Computed values

crystal	space group	case	theory	remark	result	lab value
LiVPtZn	F-43m	-	r2SCAN+rVV10	-	calculated direct gap E_g,dir 0.588 eV	-
γ-MoC	P-6m2	-	r2SCAN meta-GGA	-	C13 165.7 GPa; C33 889.2 GPa; C44 262.0 GPa; Hill-averaged Poisson ratio 0.220; aggregate compressional wave velocity V_P 8.973 km/s; transverse sound velocity v_t of the polycrystalline aggregate 5.374 km/s	MoC (hexagonal): Poisson's ratio 0.204
Co₅AlCu	I4mm	biaxially strained by +0.8% in the (001) plane	PBEsol+DMFT	-	maximum long-time d-shell magnetic moment in the paramagnetic phase 0.961 Bohr magnetons; maximum equal-time d-shell moment 1.652 Bohr magnetons; quasiparticle mass enhancement 1/Z 2.404	-
C₁₆H₂₄Cl₄CuN₂	C2	-	r2SCAN+D3(BJ)	-	calculated E_g 1.30 eV	optical gap 2.53 eV (ligand-to-metal charge-transfer edge)
Ti₂Mo₂CN	Imm2	-	DFT (PBEsol)	-	calculated E_g 0.00 eV	-
Ta₂WB₆	R-3m	[11-20] axis strained uniaxially by -2%	r2SCAN meta-GGA	-	volume 9.0 Å^3/atom	-
Ta₂Nb₂SiC₂	R3m	biaxially strained by +2.4% in the (0001) plane	DFT (PBEsol)	doubtful	strain energy E_s 13.54 meV atom⁻¹	-
Ir₂NiSn	P4/mmm	-	SevenNet-0 (machine-learned potential)	-	G_VRH 47.96 GPa; polycrystalline Young's modulus (Hill) 133.6 GPa; C11 280.9 GPa; C12 183.7 GPa; C13 183.1 GPa; C33 226.6 GPa	-
CaRu2S5O	Cm	+1% uniaxial strain along [100]	r2SCAN meta-GGA	-	volume 16.7 Å^3/atom	-
IrAsO₄	C2/c	-	BEEF-vdW	-	calculated E_g 0.00 eV	-
Ba₂AlSiP	P2₁/m	-	PET-OMat-S (machine-learned potential)	-	frequency of the lowest Γ-point optical mode (negative values denote imaginary frequencies) 51.11 1/cm	-
α-NiMoO₄	-	-	r2SCAN meta-GGA	doubtful	hole eff. mass (directional harmonic avg.) 2.729 m0	-
Cs2CrF5	P4/mmm	-	DFT (PBEsol)	-	calculated E_g 1.37 eV	-
Al₂GaSe₃	C2/m	-	r2SCAN+D3(BJ)	-	hole eff. mass (directional harmonic avg.) 0.731 m0	-
Mo₄Al₂CN	P-31m	-	PET-OMat-S (machine-learned potential)	-	C44 103.3 GPa; Hill-averaged Poisson ratio 0.368; aggregate compressional wave velocity V_P 6.259 km/s; transverse sound velocity v_t of the polycrystalline aggregate 2.857 km/s; θ_D from elastic constants 407.4 K	-
CoPt₇	Fm-3m	-	r2SCAN+SOC	doubtful: the run may have ended in a false, metastable or unconverged electronic or spin state	magnetic moment per atom 0.53 Bohr magnetons per atom	-
CsCl-type CaO	-	under 6 GPa pressure	DFT (PBEsol)	-	average electron effective mass 0.55 m0	CaO (phase not stated) at ambient pressure: electron mass 0.68 m_e (700 to 800 K, polaron, Hall mobility)
FeMn₃Ni₃	R3m	[0001] axis strained uniaxially by +1.6%	r2SCAN meta-GGA	-	volume 10.4 Å^3/atom	-
C₆H₁₆I₂N₂Pd	C2/c	under 1 GPa pressure	r2SCAN meta-GGA	-	average electron effective mass 1.08 m0	-
Ga₂Al₄N₃As₃	Cm	-	MACE-MPA-0 (machine-learned potential)	doubtful: it relaxed to a cell whose proportions differ from the given one's by over 8%	bulk elastic modulus 94 GPa	-
In₃Al₂P₅	C2/m	biaxially strained by -1.2% in the (001) plane	PET-OMat-S (machine-learned potential)	-	volume 18.9 Å^3/atom	-
NbMoW₅	Cm	biaxially strained by +3% in the (001) plane	DFT (PBEsol)	doubtful: it relaxed to a cell whose proportions differ from the given one's by over 8%	volume 16.4 Å^3/atom	-
Ta2Sn3S10	P-3m1	on the lattice of Ta2Sn3Se10	HSE06+D3(BJ)	-	calculated E_g 0.00 eV	-
K4ThS4	C2/m	-	r2SCAN meta-GGA	-	G_VRH 11.09 GPa; polycrystalline Young's modulus (Hill) 28.56 GPa; Hill-averaged Poisson ratio 0.288; aggregate compressional wave velocity V_P 3.607 km/s; transverse sound velocity v_t of the polycrystalline aggregate 1.969 km/s	-